Simulation summary

r²SCAN+rVV10 run on C13H6F5NO2 [P-1] finished: average volume per atom = 10 Å³/atom
r²SCAN+rVV10 run on C6H14F2MoN2O4 [C2/c] finished: average volume per atom = 9 Å³/atom [experiment: volume = 9.67 Å³/atom (173 K, diffraction)]